Formula; Symmetry; Case; Method; Remark; Average volume per atom [Å3/atom]; measured
SrTaNb2O6; #38; ε_biax = -3% in the (100) plane; PET-MAD-S 1.6 (machine-learned potential); -; 12.2; -
Fe9Pt2Pd; P4/mmm; +1.5% biaxial strain in the (100) plane; PBE; -; 13.0; -
Sc2MnBiO6; R3; -; PBE; -; 12.6; -
Fe2OSe; #166; -; SevenNet-l3i5 (machine-learned potential); "not the ground state; doubtful: it relaxed to a cell whose proportions differ from the given one's by over 8%"; 13.0; -
Sr2Fe2OS2F2; #139; uniaxial strain ∥ [100]: +1%; PET-OMat-S (machine-learned potential); -; 17.1; unstrained Sr2Fe2OS2F2 (I4/mmm): volume 16.32 Å³/atom (293 K, diffraction)
AlMoC2; R-3m; at 9 GPa; PBE; -; 9.6; -
Ga2Al2SbPAs2; Fmm2; -; PET-OMat-S (machine-learned potential); -; 24.4; -
InAlPAs; #6; uniaxial strain ∥ [010]: -1.5%; r2SCAN; -; 24.0; -